Computed values

Task: estimate the HSE result for Tl4WO5 (space group P21).
Answer: theoretical min. direct gap 2.97 eV

Q: What does r²SCAN give for BaBe4O5 (space group C2/m)?
A: The shear modulus G is 102 GPa and the modulus of elasticity in tension is 247 GPa.

Q: What does PBEsol+DMFT at 600 K, paramagnetic give for bismuth cobaltite (space group Pnma)?
A: The largest instantaneous local magnetic moment along one axis from DMFT is 3.72 μ_B, the largest long-time local moment (z component, paramagnetic DMFT) is 3.7 μ_B and the paramagnetic bandgap Eg calculated with DMFT is 2.5 eV.
In the lab, BiCoO3 (tetragonal perovskite, P4mm) shows a band gap of 1.7 eV (powder, soft X-ray emission and absorption).

Q: What does HSE give for LuYV2O8 (space group I-4m2)?
A: The theoretical min. direct gap is 4.49 eV.

Q: What does HSE06+D3 give for BaCd2I6 (space group P-3m1)?
A: The ΔHf is -1.05 eV atom⁻¹.

Task: estimate the r²SCAN result for La3TaO4N2 (space group Pc).
Answer: ρ_calc 7.47 g/cc and cohesive energy of the solid 6.92 eV atom⁻¹

Q: What does PBEsol+U+V (U and V by linear response) give for rutile manganese(II) fluoride (space group P4_2/mnm) (element: Mn)?
A: The maximum local magnetic moment (PBEsol+U+V) is 4.23 μ_B.

Q: What does r²SCAN give for YCuSn (space group P6_3/mmc)?
A: The ρ_calc is 6.92 g/cc, the E_hull (compound itself excluded from the hull) is 72 meV atom⁻¹, the cohesive energy of the solid is 4.36 eV atom⁻¹ and the DOS at EF is 0.45 per eV per atom.